DFT results

Crystal & Space group & Case & lab value & Functional & Result \\
\hline
V3Co3Ni17P6 & R3m, rhombohedral & - & - & DFT-r2SCAN & largest atomic moment 1.88 μB; magnetisation 0.20 T; size of the spin polarisation at Fermi level 34 % \\
YSbS & P4/nmm & - & - & DFT-r2SCAN & volume 23.9 Å³/atom \\
GaZr2AsTe2 & P-4m2 & - & - & DFT-r2SCAN & magnetic moment 0.00 μB/atom \\
cotunnite-type SnCl2 & Pnma & - & band gap 3.9 eV & DFT-HSE06 & theoretical least direct gap 4.16 eV; theoretical band gap with spin-orbit coupling 3.86 eV \\
Cs6K2O & I4/mmm, tetragonal & - & - & r²SCAN+rVV10 & density 2.10 g/cm³; cohesive energy 1.41 eV/atom; states at Fermi level 0.696 per eV per atom \\
BaThPd2P2 & P6_3/mmc, hexagonal & - & - & DFT-r2SCAN & plasmonic quality −ε1/ε2 at 532 nm 0.00; reflectance at 532 nm 46 %; transmittance of daylight through a film 10 nm thick 24 %; contrast of the reflectance between polarisations at 532 nm 5 points \\
Pb3SnS4 & R3m, rhombohedral & - & - & DFT-r2SCAN & density 6.77 g/cm³; energy above competing phases 14 meV/atom; cohesive energy 3.55 eV/atom \\
SrSnP2S6 & P21 & - & - & r²SCAN+rVV10 & formation energy -0.88 eV/atom \\
SrCO3 & R3m, rhombohedral & - & SrCO3 (Pnma): highest zone-centre phonon 1546 cm⁻¹ (298 K, Raman spectroscopy) & PET-MAD, harmonic (on a structure that the potential relaxed and DFT didn't) & lowest optical phonon at Γ (negative if imaginary) by a learned potential 132 cm⁻¹; highest phonon at Γ without the LO shift by a learned potential 1411 cm⁻¹; lowest phonon among the waves that double the cell (negative if imaginary) by a learned potential 78 cm⁻¹; most imaginary phonon (negative, or 0 if there is none) by a learned potential 0 cm⁻¹; top of the phonon spectrum by a learned potential 1510 cm⁻¹; mean phonon frequency by a learned potential 512 cm⁻¹ \\
příbramite (CuSbSe2) & Pnma, orthorhombic & - & - & r²SCAN+D4 & holes' least distance to the next band, among the states near their edge 0.00 eV; hole mass in the lightest direction 1.48 mₑ; hole mass in the heaviest direction 2.38 mₑ; holes' distance to the next band at their edge 0.00 eV; mean electron mass within the layers 0.41 mₑ \\
AlSnO(BO3) & Pnma, orthorhombic & - & band gap 3.69 eV (powder, UV/Vis diffuse reflectance) & evGW0 from r²SCAN & least direct gap by evGW0 4.62 eV \\
ZrIrBi & F-43m, cubic & - & - & DFT-r2SCAN & formation energy -0.79 eV/atom \\
Sr2AgReO6 & P2_1/c, monoclinic & temperature: 300 & - & Boltzmann equation in PET-OMAD, on a structure that the potential relaxed and DFT didn't & mean lattice thermal conductivity at 300 K by the Boltzmann equation in a learned potential 1.54 W/(m K); lattice thermal conductivity in its best direction at 300 K by the Boltzmann equation in a learned potential 1.80 W/(m K); lattice thermal conductivity in its worst direction at 300 K by the Boltzmann equation in a learned potential 1.36 W/(m K); ratio of the best direction's lattice thermal conductivity to the worst's at 300 K by the Boltzmann equation in a learned potential 1.32; mean lattice thermal conductivity with one isotope of each element at 300 K by the Boltzmann equation in a learned potential 1.54 W/(m K); mean width of the phonons, as a share of their frequency, at 300 K by the Boltzmann equation in a learned potential 4.9 % \\
Na3Pd4P & P4/mmm, tetragonal & - & - & DFT-r2SCAN & density 4.66 g/cm³; cohesive energy 3.05 eV/atom; states at Fermi level 0.309 per eV per atom \\
CuPaCl6 & R-3, rhombohedral & - & - & DFT-PBEsol & volume 25.4 Å³/atom \\
Rb3LuGe3O9 & C2, monoclinic & - & - & DFT-r2SCAN & magnetic moment 0.00 μB/atom \\